Calculated properties

compound; space group; system; method; remark; VBM depth below vacuum [eV]; lab value
C₂SiTi; P3m1, no. 156; (112̄0) slab, 8.1 Å thick; DFT-PBE; -; 4.32; -
ordered WS₁.₅Te₀.₅; Pmn2₁, no. 31; freestanding sheet, number of layers: 2; r2SCAN+D3(BJ); doubtful; 5.91; -
Bi₃SbTe₆; Cm, no. 8; freestanding sheet, 1 monolayer; PBE+D3(BJ); -; 5.19; -
zinc-blende CdSe; -; (110) slab, 4.3 Å thick; RPBE; -; 5.56; CdSe (wurtzite, P63mc): ionisation energy 6.62 eV ((110) face, photothreshold)
InGa5Se6; Cm; sheet, 2 layers; DFT (LDA); doubtful; 5.65; -
ordered GaAs₀.₅Sb₀.₅; R3m, no. 160; (112̄0) slab, 8.3 Å thick; DFT-PBE; -; 4.68; -
ordered Sn₀.₅Si₀.₅O₂; -; (100)-oriented slab, around 9 Å in thickness, indices relative to the ordered structure's axes, outermost O exchanged for Se; HSE06@PBE; -; 5.51; -
LaNbO₈Si₂; I4̄m2, no. 119; (100) slab, 6.9 Å thick; DFT-PBEsol; -; 7.21; -
CaH₄Rb₂; -; (001)-oriented slab, thickness ~15 Å, Br replacing the outermost H atoms; DFT-PBEsol; -; 5.80; -
BiLaOS₂; -; freestanding sheet; HSEsol; -; 5.68; -
Cl₆CsKSn; F4̄3m, no. 216; (110) slab, 14.9 Å thick; DFT (LDA); -; 7.40; -
BiSbSnTe₄; R3m, no. 160; freestanding sheet, number of layers: 2; rev-vdW-DF2; doubtful; 5.04; -
ordered In₀.₅Ga₀.₅Te; -; freestanding sheet; DFT (LDA); doubtful; 5.62; -
corundum-type In₂O₃; R3̄c, no. 167; (0001) slab, 9.7 Å thick; HSE06@PBE; -; 7.71; In2O3 (Ia-3): ionisation energy 8.15 eV
GaInSeTe; -; freestanding sheet; DFT-PBE; doubtful; 5.40; -
O₄TiW; Imm2, no. 44; (100) slab, 6.0 Å thick; DFT-PBEsol; -; 4.04; -
GaInO₃; R3̄, no. 148; (0001) slab, 18.8 Å thick; revPBE; -; 6.00; -
As₃Mg₂Sn₂; R3m, no. 160; (112̄0) slab, 8.1 Å thick; DFT-r2SCAN; -; 4.67; -
SiSn; F-43m; (110) surface, 10.6 Å film, hydrogen-capped; LAK; -; 4.75; -
Al2SeS; R3m; sheet, 3 layers; PBE+D3; doubtful; 5.59; -
alpha-quartz GeO₂; -; (0001) slab, 15.2 Å thick; DFT-PBE; -; 8.36; -
Ge2SSe; P21/m; sheet, 1 layer; LAK; -; 4.69; Ge2SSe (alloy, Pnma): ionisation energy 5.6 eV (XPS)
ClHLi₂; R3̄m, no. 166; (101̄0) slab, 4.8 Å thick; HSE06@PBE; -; 6.44; -
Pt₃S₅Se; R3, no. 146; freestanding sheet, 1 monolayer; r2SCAN+rVV10; doubtful; 6.67; -
LuO₃Y; P6₃/mmc, no. 194; (112̄0) slab, 5.5 Å thick; DFT-PBEsol; -; 4.17; -
MoS₆W₂; Cm, no. 8; freestanding sheet, 1 monolayer; optB88-vdW; -; 5.98; -
ClCuTe₂; P2₁/c, no. 14; freestanding sheet, number of layers: 2; DFT (LDA); -; 5.32; -
Cd₃SSeTe; Imm2, no. 44; (010) slab, 6.6 Å thick; PW91; -; 5.41; -
Bi2Te2Se; R-3m; sheet, 1 layer; DFT-PBE; -; 5.35; -
α-Ga₂O₃; -; (0001) slab, 6.8 Å thick; DFT (LDA); -; 7.46; -
CaCl2; -; (111) film, about 8 Å thick, with I for the outermost Cl; DFT-r2SCAN; -; 7.43; -
α-quartz O₂Si; P3₂21, no. 154; (0001) slab, 7.3 Å thick; HSE06@PBE; -; 9.88; O2Si (amorphous): ionisation energy 9.4 eV